Q: What does r2SCAN+D3(BJ) give for CuGaW2O8 (P2) (-3.6% uniaxial strain along [001])?
A: The elastic strain energy is 10.31 meV/atom and the tension-positive uniaxial stress is -8.520 GPa.

Q: What does PET-OMat-S (machine-learned potential) give for Al<sub>2</sub>NP (No. 156) (under biaxial strain of +2.4% in the (0001) plane, other dimensions fixed) (remark: without LO-TO splitting)?
A: The highest Γ-point phonon frequency is 608 1/cm.

Task: estimate the GGA-PBE result for a two-dimensional crystal of ordered W<sub>0.5</sub>Mo<sub>0.5</sub>S<sub>2</sub>.
Answer: electron affinity (EA) 5.60 eV

Q: What does LDA give for Mn<sub>6</sub>CuZnN<sub>2</sub> (No. 123)?
A: The spin polarisation of the electronic states near the Fermi level is 7.10 %.

Q: What does GGA-PBE give for tantala (Ta<sub>2</sub>O<sub>5</sub>) (No. 139)?
A: The electron effective mass m* is 0.41 m₀.

Task: estimate the GGA-PBE result for ordered GeZr<sub>0.5</sub>Hf<sub>0.5</sub>O<sub>3</sub> (No. 123) (remark: doubtful).
Answer: directional harmonic mean hole mass ⟨1/m<sub>h</sub>*⟩⁻¹ 1.666 m₀

Q: What does PBE+D3(BJ) give for VMoS<sub>2</sub>Se<sub>2</sub> (No. 156) (under biaxial strain of +1.5% in the (0001) plane, other dimensions fixed) (remark: doubtful: the average over energy may be far from the value at the Fermi level itself, and can even change the other way)?
A: The mean density of states in a window of roughly ±0.2 eV centred on E<sub>F</sub> is 0.286 states/eV per atom.

Task: estimate the SevenNet-l3i5 (machine-learned potential) result for ordered ZnS<sub>0.6</sub>Se<sub>0.4</sub> (No. 160) (under +1.5% shear between [11-20] and [1-100]).
Answer: elastic strain energy 0.382 meV/atom and τ 0.378 GPa

Q: What does LDA give for TiVMoN<sub>3</sub> (No. 156) (remark: doubtful: it includes the strain energy of another functional's geometry)?
A: The formation enthalpy is -1.37 eV/atom.

Task: estimate the LDA result for NaGe<sub>5</sub> (No. 113) (uniaxial strain ∥ [110]: +2%, transverse dimensions constant) (remark: doubtful).
Answer: elastic strain energy 3.301 meV/atom

Task: estimate the GGA-PBEsol result for wurtzite tin carbide.
Answer: volume 15.9 Å^3/atom

Task: estimate the MACE-MPA-0 (machine-learned potential) result for ordered Si<sub>0.5</sub>Ge<sub>2.5</sub>Sb<sub>4</sub> (No. 6).
Answer: frequency of the lowest Γ-point optical mode (negative values denote imaginary frequencies) 29.44 1/cm

Q: What does r²SCAN give for a two-dimensional crystal of zirconium triselenide (ZrSe<sub>3</sub>) (both in-plane lattice constants changed by +0.8%)?
A: The electron affinity (EA) is 4.93 eV.

Q: What does HSEsol give for iron phosphorus trisulfide (FePS<sub>3</sub>) (No. 12) (biaxially strained by +1.5% in the (001) plane)?
A: The highest spin moment of any atom is 3.571 Bohr magnetons.
Experiment gives unstrained FePS3 (monoclinic layered, C2/m) an ordered moment of 4.52 μB (single crystal, for Fe, 2 K, single-crystal neutron diffraction).

Q: What does r²SCAN give for Na<sub>2</sub>ZnBr<sub>4</sub> (No. 62) (biaxially strained by -1.5% in the (001) plane)?
A: The volume is 28.9 Å^3/atom.
As measured, unstrained Na2ZnBr4 (Pnma) has a volume of 29.81 Å³/atom (diffraction).

Q: What does GGA-PBEsol give for ZnFeCr4S8 (F-43m) (remark: not the ground state)?
A: The magnetic moment is 1.11 μ_B/atom.

Q: What does LDA give for fluorite-type cobalt disilicide (No. 225) (under biaxial strain of -4.5% in the (001) plane, other dimensions fixed) (remark: without LO-TO splitting)?
A: The highest Γ-point phonon frequency is 429 1/cm.

Task: estimate the GGA-PBEsol result for Pt2GeSi (Pmc21) (-0.75% uniaxial strain along [010]).
Answer: volume 15.7 Å^3/atom

Task: estimate the GGA-PBE result for Sr<sub>2</sub>CaHf<sub>2</sub>O<sub>7</sub> (No. 107) (pressure: 3 GPa).
Answer: volume 14.3 Å^3/atom

Task: estimate the GGA-PBEsol result for InAl<sub>2</sub>P<sub>2</sub>As (No. 44).
Answer: unit-cell parameter a 3.997 Å, b-axis length 12.04 Å, lattice parameter c 5.667 Å, density ρ 3.722 g/cc and average nearest-neighbour interatomic distance 2.412 Å

Q: What does GFN1-xTB (tight binding) give for ordered AlP<sub>0.25</sub>As<sub>0.75</sub> (No. 25)?
A: The bulk modulus K is 68 GPa.

Task: estimate the r2SCAN+D4 result for zincblende magnesium selenide (No. 216).
Answer: low-frequency dielectric constant 6.6

Q: What does GGA-PBE give for nickel monosilicide (NiSi) (No. 216) (pressure: 12 GPa)?
A: The volume is 15.6 Å^3/atom.
As measured, NiSi (Pnma) at ambient pressure has a volume of 12.15 Å³/atom (diffraction).

Task: estimate the WC result for Ta2CrN3 (Immm).
Answer: mean density of states in a window of roughly ±0.2 eV centred on E<sub>F</sub> 0.552 states/eV per atom, spin polarisation of the electronic states near the Fermi level 40.55 % and highest spin moment of any atom 2.272 Bohr magnetons